Formula & Symmetry & System & Theory & Atomic volume [Å³ per atom] & measured \\
\hline
Nb₃Mn₃ZnSi₂ & Pnma, orthorhombic & - & DFT (r2SCAN) & 14.9 & - \\
Cr₂TcO₆ & P4₂/mnm, tetragonal & - & r²SCAN+U & 10.1 & - \\
copper metasilicate & Pbca, orthorhombic & - & r²SCAN+U+rVV10 & 10.7 & CuSiO3 (R-3): volume 15.50 Å³/atom (diffraction) \\
C₁₄H₆N₆Se & P-1, triclinic & - & r²SCAN+D4 & 10.2 & - \\
CaRuInGe₂ & Pmmn, orthorhombic & - & DFT (r2SCAN) & 20.8 & - \\
GdCo₄B & P6/mmm, hexagonal & - & DFT (r2SCAN) & 12.4 & - \\
Ti₂MoCr & C2/m, monoclinic & - & DFT (r2SCAN) & 15.6 & - \\
CoNiIr3In2 & Cm & - & DFT (r2SCAN) & 14.9 & - \\
Ga2GeTe4 & P1 & - & r²SCAN+rVV10 & 30.1 & - \\
Y₂Te₂S & C2/c, monoclinic & - & r²SCAN+rVV10 & 31.5 & - \\
Sr₃LaWN₅ & P2₁/c, monoclinic & - & DFT (r2SCAN) & 18.2 & - \\
CmNi & Cmcm, orthorhombic & - & DFT (r2SCAN) & 20.2 & - \\
WSi & P4/nmm & no spin & DFT (r2SCAN) & 14.0 & - \\
Cu₅SeS₄ & P-3m1, trigonal & - & r²SCAN+rVV10 & 17.2 & - \\
tungsten telluride & Pmn2₁, orthorhombic & - & r²SCAN+rVV10 & 26.3 & - \\
NiAs₂S₄ & R-3m, rhombohedral & - & r²SCAN+rVV10 & 18.4 & - \\
Cr8B & P63mc & - & DFT (r2SCAN) & 12.1 & - \\
cobalt monogermanide & Pnma, orthorhombic & - & DFT (r2SCAN) & 13.1 & - \\
Lu3Mn2Si3 & Cmcm & - & DFT (r2SCAN) & 18.3 & - \\
CsCl-type strontium telluride & Pm-3m, cubic & - & r²SCAN+rVV10 & 33.3 & - \\
MgNb₂Si & P4bm, tetragonal & - & DFT (r2SCAN) & 18.1 & - \\
CuSnP & R-3m, rhombohedral & - & r²SCAN+rVV10 & 18.8 & - \\
Ti₂MnCuAl₄ & P4/mmm, tetragonal & - & DFT-PBEsol & 14.4 & - \\
LuCuO₃ & Pna2₁, orthorhombic & - & r²SCAN+U & 11.9 & - \\
MgPdBi₂ & P3m1, trigonal & - & r²SCAN+rVV10 & 25.1 & - \\
Co₄Si₃ & Pnma, orthorhombic & - & DFT (r2SCAN) & 10.4 & - \\
Mg₃V₂O₅ & C2/m, monoclinic & - & hybrid DFT (HSE06) & 9.5 & - \\
alpha-iron sesquioxide & R-3c, rhombohedral & - & r²SCAN+U & 10.1 & volume 10.09 Å³/atom (diffraction) \\
LaSc₂NbS₆ & P2₁/c, monoclinic & - & r²SCAN+rVV10 & 21.3 & - \\
Cr₅O₁₂ & R-3, rhombohedral & - & r²SCAN+U & 14.6 & - \\
BeGa₂SiN₄ & P3m1, trigonal & - & DFT (r2SCAN) & 10.1 & - \\
GaV₄O₁₀ & C2/m, monoclinic & - & DFT (r2SCAN) & 12.9 & - \\